First-principles data

Crystal & Space group & System & Functional & Remark & Result & experiment \\
\hline
La4MnOS6 & P63mc & - & HSEsol & not the ground state & max. atomic spin moment m$_s$ 4.295 μB & - \\
PdCoSi$_2$ & P2$_1$, no. 4 & uniaxially strained by +1.5% along [010] & PBEsol & - & electronic DOS in a window of about ±0.2 eV centered on the Fermi energy 0.421 states/eV per atom; energy difference ΔE with respect to the unstrained lattice 1.220 meV/atom; tension-positive uniaxial stress 2.131 GPa & - \\
Nb3TaO8 & C222 & +1% biaxial strain in the (100) plane & r²SCAN & doubtful & electronic DOS in a window of about ±0.4 eV centered on the Fermi energy 0.194 states/eV per atom & - \\
TiC3O8 & C2 & - & mBJ & - & calculated E$_{gap}$ 3.6 eV & - \\
CSi$_3$O$_8$ & C2/m, no. 12 & - & vdW-DF-C09 & - & volume 8 A^3/atom & - \\
ordered Ge$_{0.5}$Si$_{0.5}$O$_2$ & Cmmm, no. 65 & biaxial ε$_∥$ = -1%, (100) plane & HSE06@PBE & - & calculated lowest direct band-gap energy E$_{dir}$ 4.925 eV & - \\
hexagonal BN & - & uniaxially strained by -1.6% along [1$\bar{1}$00] & rVV10 & - & average lateral strain 0.122 % & - \\
ordered Ge$_{0.1875}$Si$_{0.8125}$ & Cm, no. 8 & biaxial ε$_∥$ = -0.8%, (001) plane & GFN1-xTB (tight binding) & - & calculated E$_{gap}$ 0.4 eV & - \\
double perovskite MoCoBa$_2$O$_6$ & - & under 5 GPa & vdW-DF2 & - & electronic DOS in a window of about ±0.2 eV centered on the Fermi energy 0.478 states/eV per atom; spin polarization near the Fermi level -99.95 %; max. atomic spin moment m$_s$ 2.583 μB & MoCoBa2O6 (Fm-3m) at ambient pressure: ordered moment = 2 μB (for Co, 4 K, neutron diffraction) \\
GaAl3O6 & Cm & +0.75% biaxial strain in the (001) plane & PBEsol & - & effective mass of electrons 0.34 mₑ & - \\
ordered In$_{0.5}$Ga$_{0.5}$Se & P$\bar{6}$m2, no. 187 & - & PBE+D3(BJ) & - & calculated E$_{gap}$ 0.5 eV & - \\
GaBP2 & P-4m2 & -2% biaxial strain in the (001) plane & PBE & - & volume 15 A^3/atom & - \\
ordered Ba$_{0.5}$Sr$_{0.5}$PtO$_3$ & P$\bar{6}$m2, no. 187 & - & optB88-vdW & doubtful: it includes the strain energy of another functional's geometry & formation energy -1.8 eV per atom & - \\
Al$_7$Zn & P4/mmm, no. 123 & - & PET-OMAD-S (machine-learned potential) & - & bulk modulus B 76 GPa & - \\
BiSe2 & C2/m & - & PBE+D3(BJ) & - & effective mass of electrons 0.21 mₑ & - \\
ReW$_2$NbS$_8$ & Pmm2, no. 25 & - & GW (G₀W₀@PBE) & - & calculated lowest direct band-gap energy E$_{dir}$ 1.751 eV & - \\
WSnO$_5$ & Pm, no. 6 & biaxial ε$_∥$ = -0.8%, (001) plane & r²SCAN & doubtful & effective mass of electrons 0.71 mₑ & - \\
VNb$_2$Ta$_3$N$_6$ & P$\bar{6}$, no. 174 & uniaxially strained by +1% along [0001] & PBEsol & - & volume 11 A^3/atom & - \\
ordered PbS$_{0.25}$Se$_{0.75}$ & Pmm2, no. 25 & initial symmetry Pm & MS2 & doubtful: it includes the strain energy of another functional's geometry & formation energy -0.5 eV per atom & - \\
BiInCu$_6$ & Pmm2, no. 25 & biaxial ε$_∥$ = +2.4%, (001) plane & PBE & - & lattice parameter a 4.365 angstrom; length of lattice vector b 5.813 angstrom; c 4.974 angstrom; volumetric mass density 9.275 g/cc; nearest-neighbor distance averaged over all atoms 2.629 angstrom; minimum distance from In to its nearest neighbors 2.789 angstrom & - \\
PtCu$_2$Ag & F$\bar{4}$3m, no. 216 & under 6 GPa & WC & - & volume 14 A^3/atom & - \\
CdSr$_3$ & Fm$\bar{3}$m, no. 225 & - & PBE & - & electronic DOS in a window of about ±0.2 eV centered on the Fermi energy 0.998 states/eV per atom; mean carrier speed at the Fermi energy 2.798 10⁵ m/s & - \\
PdCo$_8$Fe$_3$ & P2/m, no. 10 & biaxial ε$_∥$ = -2%, (010) plane & PBEsol & - & volume 11 A^3/atom & - \\
Al$_6$GaN$_7$ & R3m, no. 160 & under biaxial strain of +1% in the (0001) plane, other dimensions fixed & SevenNet-l3i5+D3(BJ) (machine-learned potential) & - & energy difference ΔE with respect to the unstrained lattice 3.405 meV/atom; mean in-plane stress (negative in compression) 5.035 GPa & - \\
NbInLu$_4$O$_{10}$ & Cc, no. 9 & - & r²SCAN & - & calculated E$_{gap}$ 3.3 eV & - \\
CdHgI4 & P-4m2 & - & r²SCAN+rVV10 & - & volume 41 A^3/atom & - \\
In$_6$PAs$_5$ & P3m1, no. 156 & - & MACE-MPA-0 (machine-learned potential) & - & C$_{44}$ 18.71 GPa; polycrystalline Poisson's ratio ν (Hill average) 0.326; Vickers hardness predicted by an empirical model 3.274 GPa; longitudinal sound speed in the polycrystalline material 4.025 km/s; S-wave velocity of the polycrystalline material 2.043 km/s; Debye temperature (elastic) 221.5 K & - \\
ScAuF$_4$ & R$\bar{3}$m, no. 166 & - & SevenNet-l3i5 (machine-learned potential) & - & C$_{11}$ 85.31 GPa; C$_{12}$ 64.99 GPa; C$_{13}$ 45.57 GPa; C$_{33}$ 86.95 GPa; C$_{44}$ -149.3 GPa & - \\
CoDyRbTe$_3$ & Cmcm, no. 63 & - & PBE & - & volume 35 A^3/atom & - \\
ordered ZrSSe$_{0.5}$Te$_{0.5}$ & Pm, no. 6 & - & PBE+D3(BJ) & - & formation energy -1.2 eV per atom & - \\
Zn$_3$Hg$_3$SeTe$_5$ & P3m1, no. 156 & - & HSE06 & - & calculated E$_{gap}$ 0.5 eV & - \\
AlYScN$_3$ & Imm2, no. 44 & - & PBEsol & - & calculated E$_{gap}$ 0.5 eV & - \\